DFT results

- Cu2CdGeTe3Se in Cm, (001) surface: r²SCAN+rVV10 surface energy 0.45 J/m2
- CoTbSi2 in Cmcm: isotropic Eliashberg theory in r²SCAN superconducting temperature by isotropic Eliashberg theory 1.1 K
- RhBa3 in P-31m: anisotropic Eliashberg theory in r²SCAN superconducting temperature by anisotropic Eliashberg theory in r2SCAN, with any correction for spin-orbit coupling 0.0 K
- Nd2O2S in P-3m1: r²SCAN+rVV10 shear modulus 62 GPa, Young's modulus 157 GPa
- Al4LuLa in R-3m: r²SCAN+rVV10, Reuss's bound at 300 K Reuss bulk modulus at 300 K by r2SCAN with dispersion forces 77.1 GPa
- BiAlB2O6 in C2: HSEsol net magnetic moment 0.00 μB/atom
- Co4Mg9La11 in Cmmm, (100) surface: r²SCAN (remark: perhaps lowered by a distortion) surface energy 0.81 J/m2
- Ge5Te6 in C2/m, (13-1) surface: r²SCAN surface energy 0.12 J/m2
- Bi2PtZr6 in P-62m: Eliashberg theory (on r²SCAN's linear response, with PBEsol's spin-orbit correction) Sommerfeld coefficient γ in r2SCAN, with any correction for spin-orbit coupling 19.05 mJ/(mol K²), superconducting temperature by anisotropic Eliashberg theory in r2SCAN, with any correction for spin-orbit coupling 0.3 K, electron-phonon coupling λ 0.40, superconducting temperature by isotropic Eliashberg theory 0.3 K, London penetration depth without defects in r2SCAN, with any correction for spin-orbit coupling 75 nm, coherence length without defects 1410.1 nm
- 4Hc-tantalum diselenide: vdW-DF3-opt2 volume 21.7 Å³/atom; vs experiment: volume 21.75 Å³/atom (diffraction)
- BeZn3S4 in I-42m: BSE on r²SCAN linear dichroism of the S K edge 0.01 Mb, depth of the S K edge's first peak under the conduction band by the Bethe-Salpeter equation -0.5 eV
- La2TeS2 in P-3m1: r²SCAN lattice thermal conductivity in its best direction at 300 K by the Boltzmann equation in r2SCAN 4.46 W/(m K)
- Fe4Mn2BaO11 in Cc: r²SCAN+U density 5.47 g/cm³, energy above competing phases -15 meV/atom
- Rb2U3O14Te2 in P-1: r²SCAN+rVV10 net magnetic moment 0.00 μB/atom
- double perovskite Sc2MnNiO6, (101) surface: r²SCAN surface energy 1.70 J/m2
- SnSc3Sb2 in Cmcm: r²SCAN formation energy -0.96 eV/atom